r²SCAN+D3(BJ) predicts that an isolated sheet of 1T-vanadium disulfide (layer count 4) has a calculated band gap of 0.00 eV. GGA-PBEsol gives the (11-20) surface of InGa2Sb2Bi (space group P3m1, #156) (thickness t = 6.7 Å) a calculated band gap of 0.00 eV. SCAN predicts that SnGeS2Se2 (space group Pm, #6) has a calculated band gap of 0.52 eV. GLLB-SC gives an isolated sheet of 2H-tungsten disulphide (layer count 2) a calculated band gap of 2.10 eV. In experiments on WS2 (2H monolayer, P63/mmc), the optical gap is 1.95 eV (monolayer, film, 280 K, photoluminescence). revPBE predicts that PdNiSi2 (space group Pmn21, #31) has a calculated band gap of 0.00 eV. WC predicts that the (11-20) surface of wurtzite gallium(III) nitride (space group P63mc, #186) (thickness t = 4.8 Å) has a calculated band gap of 1.36 eV. Measurements on bulk GaN (P63mc) find a band gap of 3.39 eV (300 K). TASK gives CdZn2TeSe2 (space group P3m1, #156) a calculated band gap of 1.71 eV. GLLB-SC predicts that a sheet of W2Mo2Te5Se3 has a calculated band gap of 1.85 eV. GGA-PBEsol gives a (10-10) thin film of InGaAlAs3 (~7 Å thick, indexed on the ordered crystal's axes) a calculated band gap of 0.89 eV. HSE06@PBE predicts that the (100) surface of NaZnAs (space group P4/nmm, #129) (thickness t = 10.3 Å) has a calculated band gap of 0.82 eV. HSE03 gives CdI2-type hafnium diselenide a calculated band gap of 0.75 eV. As measured, HfSe2 (P-3m1) has a band gap of 1.1 eV. PBE0@PBE predicts that the (0001) surface of α-quartz silicon dioxide (space group P3221, #154) (thickness t = 9.1 Å) has a calculated band gap of 6.50 eV. In experiments on bulk SiO2 (hexagonal, P3121), the band gap is 8.9 eV (direct). HSE06@PBE gives zinc-blende cadmium selenide (space group F-43m, #216) a calculated band gap of 1.37 eV. Measurements on it find a band gap of 1.7 eV (sphalerite, 300 K, direct). GGA-PBE gives the (100) surface of In3Al2As2Sb3 (space group Imm2, #44) (thickness t = 8.9 Å) a calculated band gap of 0.68 eV. GGA-PBEsol predicts that Mg2Hg2STe3 (space group Pmm2, #25) has a calculated band gap of 0.37 eV. GGA-PBE predicts that a sheet of Sn3Se2S2O2 has a calculated band gap of 1.64 eV. WC predicts that the (0001) surface of hcp copper (space group P63/mmc, #194) (thickness t = 4.1 Å) has a calculated band gap of 0.00 eV. Measurements on bulk Cu (Fm-3m) find a band gap of 0 eV (a metal, no gap). HSE06@PBE gives the (110) surface of Ge2N2O (space group Cmc21, #36) (thickness t = 19.7 Å) a calculated band gap of 3.46 eV. HSE06@PBE predicts that scheelite-type zirconium orthosilicate has a calculated band gap of 6.42 eV. Measurements on ZrSiO4 (phase not stated) find a band gap of 6.5 eV. HSE06 gives CdHgSSe (space group R3m, #160) a calculated band gap of 0.73 eV. GGA-PBEsol gives HfGeSi4N8 (space group P1, #1) a calculated band gap of 2.41 eV. HSEsol gives La3VO6 (space group P-62m, #189) a calculated band gap of 2.04 eV. HSE06@PBE predicts that inverse perovskite lithium barium fluoride has a calculated band gap of 8.79 eV. When LiBaF3 (Pm-3m) is measured, the band gap is 9.8 eV. TPSS predicts that the (101) surface of Hf2N2O (space group I4/mmm, #139) (thickness t = 7.4 Å) has a calculated band gap of 2.68 eV. GGA-PBE gives KNa3Cu4Mo4N8 (space group I-4m2, #119) a calculated band gap of 0.00 eV. GGA-PBEsol gives the (11-20) surface of In2CS (space group P3m1, #156) (thickness t = 3.8 Å) a calculated band gap of 1.10 eV. HSE06@PBE gives In8AlGa3P12 (space group P1, #1) a calculated band gap of 1.68 eV. HSE06@PBE predicts that the (0001) surface of β-Ge3N4 (space group P63/m) (4.6 Å film) has a calculated band gap of 1.45 eV. GGA-PBE predicts that SrAg2Hg (space group Cmcm, #63) has a calculated band gap of 0.00 eV. HSE06 gives the (11-20) surface of Ga2AlAs3 (space group P3m1, #156) (thickness t = 10.1 Å) a calculated band gap of 1.36 eV. HSE06 predicts that the (001) surface of monoclinic hafnia (space group P21/c, #14) (thickness t = 7.9 Å) (remark: doubtful: a label or description may not fit the structure that was computed) has a calculated band gap of 5.86 eV. In experiments on bulk HfO2 (monoclinic, P21/c), the band gap is 5.7 eV. GGA-PBEsol gives the (11-20) surface of Na3LiS4 (space group P-6m2) (10.8 Å film) a calculated band gap of 1.07 eV.